Simulation summary

WSnS3Se in #156 | rev-vdW-DF2 | average volume per atom: 21 Å³ per atom
Pd in #225 | PET-MAD-S 1.6 (machine-learned potential) | Voigt–Reuss–Hill shear modulus: 39.28 GPa | Young's modulus E in the Hill approximation: 109.6 GPa | elastic stiffness c11: 199.1 GPa | elastic stiffness c12: 161.7 GPa | elastic stiffness c44: 64.26 GPa | ν_VRH: 0.395; vs measured: shear modulus 44.1 GPa (polycrystal, 293 K), Young's modulus 121 GPa, C11 227.1 GPa (single crystal, 300 K), C12 176 GPa (cubic, single crystal, 298 K, adiabatic), C44 72 GPa (cubic, single crystal, 298 K, adiabatic), Poisson's ratio 0.39 (fcc)
Sb in Pm-3m | MACE-MPA-0 (machine-learned potential) | average volume per atom: 30 Å³ per atom; vs measured: volume 31.55 Å³/atom (diffraction)
ordered Ge0.25Si0.75O2 in #143, -4.5% uniaxial strain along [1-100], other dimensions held | DFT-PBEsol | calculated electronic band gap: 4.8 eV
Sc3La4LuSi4 in #12, -0.5% uniaxial strain along [001] | PET-OMAD-S (machine-learned potential) | average volume per atom: 25 Å³ per atom
VOSe in Cmmm, -3.6% uniaxial strain along [100] | DFT-PBEsol | a: 6.181 Å | b-axis length: 8.914 Å | lattice constant c: 2.984 Å | mass density: 5.895 g/cm^3 | average distance from each atom to its closest neighbor: 2.073 Å | smallest first-neighbour distance of selenium: 2.441 Å
V2Pb2O7 in #227 | PET-MAD-S 1.6 (machine-learned potential) | incompressibility: 147 GPa
B6N5P in #187 | PBE+D3(BJ) | m_e*: 0.10 m_0
ZrS2 in #164, -1.5% biaxial strain in the (0001) plane | DFT-r2SCAN | calculated smallest valence-to-conduction band gap at the same k-point: 1.782 eV
ordered Hf0.5Ti0.5WO4 in #65 | WC | mean density of states in a window of roughly ±0.4 eV centred on E_F: 0.399 states/eV per atom
BO2N, sheet | rev-vdW-DF2 (remark: doubtful) | ionisation energy: 7.8 eV
CuAu-ordered Ga2PAs in P-4m2 | DFT-PBE (remark: without LO-TO splitting) | maximum zone-center phonon frequency (no LO-TO splitting): 338 1/cm
In2ZnO4 in #62, -2.4% uniaxial strain along [100] | MACE-MPA-0 (machine-learned potential) | average volume per atom: 13 Å³ per atom
KSbO3 in #148 | DFT-PBE | average volume per atom: 16 Å³ per atom; vs measured: volume 15.11 Å³/atom (diffraction)
Sc2InGa3N6 in Amm2 | PET-MAD-S 1.6 (machine-learned potential) | average volume per atom: 11 Å³ per atom
PtTe2 in #205 | HSE03 | calculated electronic band gap: 0.0 eV; vs measured: PtTe2 (layered 1T, P-3m1): band gap 0.5 eV (monolayer, scanning tunneling spectroscopy)